Computed values

Formula; Symmetry; Case; Theory; Remark; Result; experiment
lead metagermanate; Cm; +2% uniaxial strain along [100], other dimensions held; GGA-PBE; -; computed E_gap 0.58 eV; PbGeO3 (phase not stated): optical gap 3.94 eV (powder, nanostructure, flower-like microstructures of nanorods 100-300 nm wide, optical absorption edge)
rocksalt rubidium iodide; Fm-3m; -; MS2; -; volume per atom 51.1 Å³ per atom; volume 49.47 Å³/atom (diffraction)
KLi2AsO4; I-42m; -; SevenNet-l3i5 (machine-learned potential); -; "GH 28.54 GPa; E_VRH 71.94 GPa; stiffness matrix element C11 98.27 GPa; stiffness matrix element C12 41.50 GPa; stiffness matrix element C13 31.67 GPa; stiffness matrix element C33 60.67 GPa"; -
zincblende indium arsenide; -; -1% biaxial strain in the (001) plane; GGA-PBE; -; "crystal density 5.408 g/cm^3; mean nearest-neighbor separation 2.665 Å; minimum first-shell coordination distance d_min of In 2.665 Å; maximum distance from In to its first-shell neighbors 2.665 Å; out-of-plane strain normal to (001) 1.068 %"; unstrained InAs (sphalerite, F-43m): density 5.66 g/cm³
Li2PbNb2O7; I4/mmm; -; GGA-PBE; -; "unit-cell parameter a 3.992 Å; unit cell dimension c 18.37 Å; crystal density 5.887 g/cm^3; mean nearest-neighbor separation 2.052 Å"; -
CuAl4; Ccce; -; GGA-PBEsol; -; volume per atom 16.5 Å³ per atom; -
PtNiSi4; R-3m; -; WC; -; N(E) within ~0.2 eV of EF 0.328 states/eV per atom; -
ordered W0.75Mo0.25O3; Pmm2; -; r²SCAN; -; volume per atom 14.0 Å³ per atom; -
K2CuBiCl6; Fm-3m; -; GGA-PBEsol; -; hole effective mass mh* harmonically averaged over directions 0.398 m0; -
Rb2SrPbBr6; P2_1/c; -3.6% uniaxial strain along [100]; GGA-PBE; -; computed E_gap 2.59 eV; -
diaspore-type GaHO2; -; -; MACE-MPA-0 (machine-learned potential); -; volume per atom 8.5 Å³ per atom; volume 8.19 Å³/atom (diffraction)
CuBeN; P2_1/c; -; GGA-PBEsol; -; "vt (polycrystal) 3.087 km s⁻¹; Debye characteristic temperature from elastic data 481.2 K"; -
3R-molybdenum disulfide; R3m; +2% uniaxial strain along [0001]; HSE06@PBE; -; computed minimum vertical band gap 2.304 eV; -
MoSiC2; P6_3mc; -2% biaxial strain in the (0001) plane; GGA-PBE; -; out-of-plane strain normal to (0001) 1.081 %; -
ordered GaSe0.75S0.25; P3m1; -; r2SCAN+D3(BJ); -; computed minimum vertical band gap 1.551 eV; -
h-boron nitride; -; -0.8% uniaxial strain along [11-20]; GGA-PBE; doubtful: the cell may not be fully relaxed; computed E_gap 3.54 eV; unstrained BN (hexagonal, P63/mmc): band gap 6.4 eV (approximate)
PbHfO2S; P4/mmm; -; rev-vdW-DF2; -; volume per atom 17.4 Å³ per atom; -
ordered In0.5Ga0.5Se; I4cm; -; PET-MAD-S 1.6 (machine-learned potential); doubtful: it includes the strain energy of another functional's geometry; ΔHf -0.61 eV atom⁻¹; -
Cs2YAuCl6; Fm-3m; -; GGA-PBE; -; computed minimum vertical band gap 2.441 eV; -
Li4Cr3Ni3O12; F222; -; PBE+U; -; net spin moment 0.46 μ_B/atom; -
CaMgTe2; P3m1; -; WC; -; computed E_gap 2.26 eV; -
ordered K0.5Na0.5F; R-3m; -; PBE+D3(BJ); -; computed minimum vertical band gap 6.132 eV; -
InGa2AlP4; Pm; -2% uniaxial strain along [001]; HSE06@PBE; -; computed minimum vertical band gap 1.944 eV; -
rhombohedral antimony; R-3m; -2.25% uniaxial strain along [1-100]; GGA-PBE; -; "strain energy 3.177 meV atom⁻¹; σ_uniaxial (tensile > 0) -1.351 GPa"; -